Computed values

HfRhCuZn (F222, No. 22) was studied in r²SCAN, where its volume equals 14.8 Å³/atom.
Within GGA-PBEsol, Cu3HgCo4S8 (R-3m) is found to have a formation energy of -0.34 eV/atom.
TaIrCoAl (R3m, No. 160) was studied in PBEsol+DMFT, where its largest lasting moment of a d shell in the paramagnet equals 1.630 μB and its largest instantaneous moment of a d shell equals 1.903 μB.
Substitutional Ag on the Au site (Ag$_{Au}$) (next to 8 Au and 6 Mg) in Mg$_{2}$Au$_{4}$Sn (C2/m, No. 12) (1 of 24 replaced) was studied in vdW-DF2 (remark: doubtful: it includes the strain energy of another functional's geometry), where its substitution energy equals -0.09 eV.
Measurements on bulk NaAsS2 (P21/c) find a band gap of 2.23 eV. Within r²SCAN, NaAsS$_{2}$(001) (C2/c, No. 15) (film thickness 11.0 Å) is found to have a calculated band gap of 1.35 eV.
An ultrathin sheet of SnPt$_{3}$S$_{4}$Se$_{4}$ (Cm, No. 8) (1-layer-thick film) was studied in PET-OMat-S+D3(BJ) (machine-learned potential), where its formation energy equals -0.31 eV/atom.
Substitutional F on the O site (F$_{O}$) (4-fold site) in SrNi$_{2}$V$_{2}$O$_{8}$ (R-3, No. 148) (1 of 32 replaced) was studied in GGA-PBEsol (remark: doubtful), where its net spin moment of the cell equals 0.138 μB and its largest spin moment on one atom equals 1.329 μB.
Within SOGGA, Mn2Co5 (C2/m) is found to have a magnetic moment of 1.11 μB/atom.
Cr$_{4}$AlGeC$_{2}$ (P-6m2, No. 187) was studied in SevenNet-l3i5 (machine-learned potential) (remark: without LO-TO splitting), where its highest zone-center phonon equals 582 cm-1.
Within SOGGA, Na$_{5}$AuBrCl$_{3}$ (Cm, No. 8) (remark: doubtful) is found to have an electron effective mass of 0.57 m_e.
Within WC, V$_{5}$Rh$_{4}$Pd (P4/mmm, No. 123) is found to have a density of states within about 0.4 eV of the Fermi level of 1.076 states/eV per atom.
Within r²SCAN, P$_{4}$N$_{6}$O(010) (Pnnm, No. 58) (film thickness 6.9 Å) is found to have an ionization potential of 6.84 eV.
RhSnTe(010) (P2$_{1}$/c, No. 14) (film thickness 9.9 Å) was studied in r²SCAN, where its surface energy equals 1.06 J/m2.
SrCa$_{2}$Zn$_{3}$ (P4/mmm, No. 123) was studied in HSE (remark: doubtful: it includes the strain energy of another functional's geometry), where its formation energy equals -0.16 eV/atom.
Within GGA-PBEsol, rutile HfO$_{2}$ (P4$_{2}$/mnm, No. 136) is found to have a hole mass (harmonic mean over directions) of 1.942 m_e.
Substitutional Al on the Zn site (Al$_{Zn}$) in Zn$_{4}$SeTe$_{3}$ (P-43m, No. 215) (1 of 16 replaced) was studied in r²SCAN, where its lattice constant a equals 6.025 Å, its mean distance from the doped site to its 4 nearest neighbours equals 2.610 Å and its change in volume per atom equals 1.073 %.
Within HSE, MnFeAl$_{2}$(110) (Cmcm, No. 63) (film thickness 4.1 Å) is found to have a density of states within about 0.2 eV of the Fermi level of 0.268 states/eV per atom, a spin polarisation near the Fermi level of -7.40 % and a largest spin moment on one atom of 3.842 μB.
Cd$_{4}$ZnS$_{4}$Se(11-20) (R3m, No. 160) (film thickness 4.1 Å) was studied in HSE, where its calculated band gap equals 3.10 eV.
Substitutional Ni on the Au site (Ni$_{Au}$) in AuSb$_{2}$S$_{2}$ (P-1, No. 2) (1 of 6 replaced) was studied in DFT-LDA (remark: doubtful: it includes the strain energy of another functional's geometry), where its substitution energy equals -0.24 eV.
Within GGA-PBEsol, substitutional O on the N site (O$_{N}$) in LaNiSiN (P4/nmm, No. 129) (1 of 8 replaced) is found to have a density of states within about 0.4 eV of the Fermi level of 0.455 states/eV per atom.
Substitutional Cl on the O site (Cl$_{O}$) in rhombohedral LaCuO$_{3}$ (1 of 24 replaced) was studied in r²SCAN (remark: doubtful), where its substitution energy equals 2.16 eV.
Within HISS+SOC, InGa$_{3}$Al$_{2}$N$_{6}$ (C2, No. 5) (remark: doubtful) is found to have a hole mass (harmonic mean over directions) of 0.588 m_e.
Substitutional Al on the Nb site (Al$_{Nb}$) in B-Nb$_{2}$O$_{5}$ (C2/c, No. 15) (1 of 8 replaced) was studied in GGA-PBEsol, where its net spin moment of the cell equals 2 μB and its largest spin moment on one atom equals 0.744 μB.
Within r²SCAN, Sr$_{3}$Pd$_{2}$Ge$_{4}$(110) (C2/m, No. 12) (film thickness 7.8 Å) is found to have a density of states within about 0.2 eV of the Fermi level of 0.581 states/eV per atom.
the RbMo₃Se₃ (0001) surface (P6₃/m) (11.2 Å thick film) was studied in r²SCAN, where its calculated band gap equals 0.00 eV.
Within HSE, the (100) surface of Na2HgSnSe4 (I-4) (16.8 Å film) is found to have an electron affinity of 4.08 eV.
Within GGA-PBEsol, Rh$_{2}$NiAl (Fm-3m, No. 225) is found to have a formation energy of -0.48 eV/atom.
A neutral Be vacancy in BeO (Pm-3n) (48-atom cell) was studied in GGA-PBEsol, where its net spin moment of the cell equals 2 μB and its largest spin moment on one atom equals 0.328 μB.
SrPdP (P2$_{1}$3, No. 198) was studied in r2SCAN+SOC, where its density of states within about 0.4 eV of the Fermi level equals 0.373 states/eV per atom.
Within DFT-LDA, NbW$_{2}$(0001) (P-3m1, No. 164) (film thickness 11.0 Å) (remark: doubtful: it includes the strain energy of another functional's geometry) is found to have a surface energy of 3.41 J/m2.
Cu$_{2}$CdGeSTe$_{3}$(010) (Cm, No. 8) (film thickness 8.4 Å) was studied in HSE, where its calculated smallest direct gap equals 1.583 eV.
InGaS$_{2}$ (C2/m, No. 12) was studied in DFT-LDA (remark: doubtful: it includes the strain energy of another functional's geometry), where its energy of mixing from GaS and InS in the R-3m structure equals 10.94 meV/atom.